Formula & Space group & System & lab value & Functional & Remark & Result \\
\hline
AgIn₂AsTe₂ & I-4m2, No. 119 & - & - & PET-MAD-S 1.6 (machine-learned potential) & without LO-TO splitting & highest phonon wavenumber at q = 0 (without LO–TO splitting) 204 1/cm \\
LiMnSb & P4/nmm, No. 129 & - & - & DFT-r2SCAN & not the ground state & magnetization M 1.64 Bohr magnetons per atom \\
Heusler ScPd₂Sn & Fm-3m, No. 225 & - & volume 17.19 Å³/atom (diffraction) & DFT-PBEsol & - & cell volume per atom 17.1 Å³/atom \\
NaRuO₃ & R-3c, No. 167 & - & - & DFT-r2SCAN & - & maximum atom-resolved spin moment 1.439 μ_B \\
Hg2Zn2Se3Te & Cm & +1.2% biaxial strain in the (001) plane & - & DFT-PBEsol & without LO-TO splitting & highest phonon wavenumber at q = 0 (without LO–TO splitting) 207 1/cm \\
In₃GaSeS₃ & Pm, No. 6 & - & - & DFT-PBEsol & doubtful: it relaxed to a cell whose proportions differ from the given one's by over 8% & lowest q = 0 optical phonon frequency ν_opt (minus sign if imaginary) 43.04 1/cm; orientationally averaged electronic relative permittivity εr,∞ 11.21; static refractive index n(0) averaged over directions 3.348 \\
Ti3GaC & Pm-3m & - & - & DFT-r2SCAN & - & unit-cell parameter a 4.146 Å; density ρ 5.250 g/cm3; ⟨dNN⟩ 2.245 Å \\
Ti₂Ga & I4/mmm, No. 139 & - & - & rSCAN & - & density of states within about 0.2 eV of the Fermi energy 0.558 states/eV per atom; mean Fermi speed 3.512 10⁵ m/s \\
Cu3AlNi2O6 & C2/m & - & - & DFT-PBEsol & doubtful: it relaxed to a cell whose proportions differ from the given one's by over 8% & calculated band gap Eg 0.00 eV \\
Rb₃Sc₃TeSe₅ & Cm, No. 8 & - & - & PET-MAD-S 1.6 (machine-learned potential) & - & cell volume per atom 28.7 Å³/atom \\
ScZr2PdCu2Al3 & Amm2 & - & - & DFT-HSE06 & - & density of states within about 0.2 eV of the Fermi energy 0.461 states/eV per atom \\
In₄PAs₂Sb & P-42m, No. 111 & - & - & DFT-PBEsol & without LO-TO splitting & highest phonon wavenumber at q = 0 (without LO–TO splitting) 285 1/cm \\